SnO (Pca2$_{1}$, no. 29) by rVV10 => volume per atom 20.2 Å3/atom [measured: SnO (P4/nmm): volume = 18.13 Å³/atom (296 K, diffraction)]
Nb$_{2}$PtRh$_{5}$ (Fmm2, no. 42), close dopant pair by PET-OMat-S (machine-learned potential) => E$_{int}$ of the pair (< 0 for attraction) 0.049 eV
CaYPt$_{4}$Sn$_{2}$ (P$\bar{6}$m2, no. 187), (11$\bar{2}$0) facet, 9.0-Å-thick slab by r²SCAN => work function φ 4.01 eV
Sr$_{2}$Pd$_{3}$Au$_{3}$Ga$_{2}$ (C2/m, no. 12) by PBEsol => optical reflectivity at a wavelength of 589 nm 63.24 %, k (193 nm) 1.269
Na$_{2}$TiNi$_{2}$S$_{4}$ (C2/m, no. 12), (010) facet, 7.0-Å-thick slab by HSE06 => VBM depth below vacuum 4.97 eV
In$_{3}$Al$_{2}$As$_{4}$Sb (Imm2, no. 44) by HSEsol+SOC => calculated lowest direct band-gap energy E$_{dir}$ 0.700 eV
CoNiZn$_{2}$ (Fm$\bar{3}$m, no. 225), (110) facet, 4.0-Å-thick slab by rVV10+SOC (remark: doubtful: it includes the strain energy of another functional's geometry) => surface energy σ 1.52 J/m²
2H-CuAlO2 (P63/mmc), (10-10) surface, 4.9 Å film by N12-SX => VBM depth below vacuum 5.15 eV
ThNI (P4/nmm, no. 129) by rev-vdW-DF2 => volume per atom 25.9 Å3/atom
Rh$_{4}$Ge$_{3}$Si (Pm, no. 6), substitutional Pb impurity at the Ge site (site 3 of 3), 1 of 12 replaced by HISS => N(E) within ~0.4 eV of E$_{F}$ 0.312 states/eV per atom
LaPd2Al3 (P6/mmm), neutral Pd-on-Al antisite, 36-atom cell, from the pure elements by MACE-MPA-0 (machine-learned potential) => ΔE$_{f}$ -0.27 eV
AuBO2 (C2/c) by PBEsol+D3(BJ) => m$_{h}$* (harmonic average over directions) 1.710 m0
Pt$_{3}$Ag$_{2}$ (R$\bar{3}$m, no. 166), (10$\bar{1}$1) facet, 7.2-Å-thick slab by r²SCAN+SOC => work function φ 5.01 eV
Mn2FeAl3 (P4/mmm), (110) surface, 4.0 Å film by vdW-DF => calculated energy gap 0.00 eV
ScTaAu$_{8}$ (P4/m, no. 83) by MACE-MPA-0 (machine-learned potential) => aggregate shear-wave velocity V$_{S}$ 1.454 km s⁻¹, Θ$_{D}$ (elastic) 187.4 K
Li2MnZrSe4 (P2/m), neutral Zr vacancy, 32-atom cell by LDA (remark: not the ground state) => N(E) within ~0.4 eV of E$_{F}$ 0.288 states/eV per atom, near-E$_{F}$ spin polarization 79.79 %, total spin moment m$_{s}$ of the cell 16.01 μ_B, largest local magnetic moment (spin contribution) 3.919 μ_B